compound  symmetry  system  experiment  theory  remark  result
trigonal C5Si7  P3m1  external pressure of 4.5 GPa  -  PET-OMAD-S (machine-learned potential)  -  average volume per atom 11.3 Å^3/atom
CaMnO3  Pm-3m  at 5 GPa  -  LDA+U  -  magnetic moment per atom 0.00 Bohr magnetons per atom
trigonal ordered MoS1.75Se0.25  P3m1  -  -  GLLB-SC  doubtful  electron band mass 0.66 m0
monoclinic WTi3O8  P2/m  -  -  PET-MAD-S 1.6 (machine-learned potential)  -  VRH shear modulus G 102.0 GPa; isotropic Young's modulus in the Voigt–Reuss–Hill (VRH) scheme 265.6 GPa
Ti2CO2  I-4m2  +1.2% biaxial strain in the (110) plane  -  LDA  -  computed E_gap 0.79 eV
vanadium disulfide  -  two-dimensional crystal, same cell size and shape as VSe2  -  vdW-DF  -  magnetic moment per atom 0.33 Bohr magnetons per atom
cubic NaLiSe  F-43m  -2.25% biaxial strain parallel to (001), zero out-of-plane strain  -  GLLB-SC  -  computed E_gap 5.19 eV
orthorhombic PtGe3S2Se2  Imm2  -  -  optB88-vdW  without LO-TO splitting  highest-frequency Γ mode without LO–TO splitting 226 cm⁻¹
cubic barium zirconate  -  pressure 8 GPa, input symmetry Amm2 (No. 38)  -  WC  -  ΔH relative to Pm-3m 0.00 meV atom⁻¹
ordered Sn0.5Ge0.5Bi2Se4  -  two-dimensional crystal, +1.2% equibiaxial in-plane strain  -  PET-OMAD-S (machine-learned potential)  -  E_strained − E_unstrained 1.414 meV atom⁻¹; mean normal membrane stress (tension positive) 0.907 N/m
rutile-type magnesium hydride  -  -  volume = 10.27 Å³/atom (diffraction)  vdW-DF  -  average volume per atom 10.5 Å^3/atom
orthorhombic CoNiGeSi  Pmn21  -  -  revPBE  -  near-Fermi-level density of states (DOS, window half-width ≈ 0.2 eV) 0.412 states/eV per atom